barium titanium lead oxide Ba₂TiPbO₆ (P4/mmm) | GGA-PBEsol | volume 14 Å³/atom
Si₂GeO₆ (C2), -1% (001) biaxial strain | GGA-PBE (remark: doubtful) | direction-averaged hole mass mh (harmonic mean) 3.572 m_0
Sr2HfPbO6 (Fm-3m), at 5 GPa | GGA-PBEsol | incompressibility 174 GPa
LaPd2Ge2 (I4/mmm), at 6 GPa | GGA-PBEsol | calculated energy gap 0.0 eV [expt.: LaPd2Ge2 (I4/mmm) at ambient pressure: band gap 0 eV (a metal, no gap)]